Cd3PBr2Cl (Pm) was studied in GGA-PBEsol, where its formation energy equals -0.67 eV per atom. Within GGA-PBEsol, Sr₂ZrO₄ (Pbam) is found to have a volume of 14.7 Å³/atom. Within PET-OMat-S (machine-learned potential), In4GeS3 (I4/mmm) is found to have a softest optical mode frequency at q = 0 (negative if unstable) of 37.23 cm-1. Within GFN1-xTB (tight binding), Al₄PAs₃ (Pmm2) (uniaxial strain ε = -4.5% along [001]) is found to have a volume of 21.3 Å³/atom. Ca3ZnO4 (Cmmm) (-2.4% uniaxial strain along [001], other dimensions held) was studied in DD-RSH-CAM, where its theoretical minimum vertical band gap equals 6.353 eV. Experiment gives Cs2TiI6 (Fm-3m) an optical gap of 1.02 eV (powder, indirect optical onset). Cs2TiI6 (Fm-3m) was studied in BLYP, where its theoretical energy band gap equals 0.86 eV. Al₂NP (Pmn2₁) was studied in DFT-LDA, where its theoretical energy band gap equals 0.19 eV. V2WTi2 (R-3m) was studied in SevenNet-l3i5 (machine-learned potential) (remark: without LO-TO splitting), where its maximum zone-center phonon frequency (no LO-TO splitting) equals 232 cm-1. BaMg₂PAs (P3m1) was studied in DD-r2SCANH, where its theoretical minimum vertical band gap equals 2.637 eV. TaNbW₂C₂ (P3m1) was studied in DFT-LDA, where its density of states N(E) averaged over approximately EF ± 0.2 eV equals 0.343 states/eV per atom. Si₂CGe (Pmm2) (uniaxial strain ε = -0.75% along [010]) was studied in optB86b-vdW, where its density of states N(E) averaged over approximately EF ± 0.2 eV equals 0.097 states/eV per atom, its strain-induced change in total energy equals 0.386 meV per atom and its applied uniaxial stress (σ > 0 for tension) equals -1.227 GPa. HfNi₂Si₂ (I4/mmm) was studied in N12, where its density of states N(E) averaged over approximately EF ± 0.2 eV equals 0.487 states/eV per atom.